r²SCAN+rVV10 gives orthorhombic CsSb2ClF6 [Imm2, orthorhombic] a magnetic moment per atom of 0.0 Bohr magnetons per atom.

r2SCAN predicts that tetragonal TiRuIrIn [P42/mmc, tetragonal] has an Allen-Dynes logarithmic average frequency ω_ln calculated with the r2SCAN functional of 13.4 meV and a λ⟨ω²⟩ of 47 meV².

r2SCAN predicts that Cs4PdGa5 [I4mm] has a calculated band-gap energy of 0.0 eV.

r2SCAN gives cubic Cu2TiGa [Fm-3m, cubic] a phonon-limited resistivity at room temperature along the most conductive direction (r2SCAN) of 18.04 micro-ohm cm, a ratio of the largest to the smallest principal resistivity calculated with r2SCAN of 1, a ρ_ph(77 K) from Ziman's resistivity formula of 3.09 micro-ohm cm, a temperature coefficient of the phonon-limited resistivity at room temperature in r2SCAN of 0.36 % per K, an electron transport lifetime τ_tr at room temperature (Drude model, r2SCAN) of 11.6 fs and a r2SCAN plasma frequency of 4.85 eV.

r²SCAN+rVV10 predicts that tetragonal NaTlTe2 [I4/mcm, tetragonal] has a V/N of 31 Å³/atom.

r2SCAN gives tetragonal LiYF4 a static k value of 8.

r2SCAN gives Na2SnO3 [C2/m] a V/N of 12 Å³/atom.

r2SCAN predicts that Cs2LuF5 [I-4m2] has a V/N of 23 Å³/atom.

r2SCAN predicts that xenotime-type LuPO4 (remark: without LO-TO splitting) has a highest optical phonon frequency at Γ of 1067 cm-1. Experimentally, it has a highest zone-centre phonon of 1069 cm⁻¹ (single crystal, polarized micro-Raman at room temperature).

r²SCAN+rVV10 gives K2Hf3Se3S3 [Cm] a magnetic moment per atom of 0.0 Bohr magnetons per atom.

r2SCAN predicts that orthorhombic MoPoTe [Pnma, orthorhombic] has a V/N of 28 Å³/atom.

r²SCAN+rVV10 predicts that Cs2PbGeI6 [Fm-3m] has a formation energy of -1.0 eV per atom.